PET-OMAD-S (machine-learned potential) run on RuSi in #216 finished: V/N = 18.1 A^3/atom
r2SCAN+rVV10 run on Ge₃Bi₂Te₆ in #160, +0.5% biaxial strain in the (0001) plane finished: a = 4.265 angstrom, c-axis lattice parameter = 64.32 angstrom, ρ = 6.890 g/cm³, mean NN distance = 2.944 angstrom, minimum distance from Te to its nearest neighbors = 2.820 angstrom, maximum distance from Te to its first-shell neighbors = 3.284 angstrom; vs lab value: unstrained Ge3Bi2Te6 (R3m): density 7.15 g/cm³ (directly measured density); unstrained Ge3Bi2Te6 (R3m): a = 4.21, c = 61 Å (diffraction)
PET-OMat-S (machine-learned potential) run on CoNi2Si6 in Cmmm finished: ΔEf = -0.41 eV atom⁻¹
GFN1-xTB (tight binding) run on Ti₄CN₃ in #12 finished: bulk modulus B = 243 GPa
DFT (LDA) run on AuIn2 in Fm-3m finished: electronic density of states near the Fermi level (within about 0.2 eV) = 0.339 states/eV per atom, mean Fermi velocity ⟨vF⟩ = 11.48 10⁵ m/s, Voigt–Reuss–Hill shear modulus = 22.83 GPa, modulus of elasticity (Hill average) = 62.51 GPa, elastic stiffness c11 = 104.5 GPa, elastic stiffness c12 = 66.95 GPa
MACE-MPA-0 (machine-learned potential) run on ordered CdS₀.₆₂₅Se₀.₃₇₅ in #156 finished: V/N = 27.7 A^3/atom
DFT-PBEsol run on Ba₂FeTeO₆ in #225 finished: ΔEf = -2.00 eV atom⁻¹
DFT-PBEsol run on MgMnCo2Ag2 in P21/m, -0.75% uniaxial strain along [001] finished: maximum distance from Mg to its first-shell neighbors = 2.757 angstrom, mean strain normal to the load axis = 0.246 %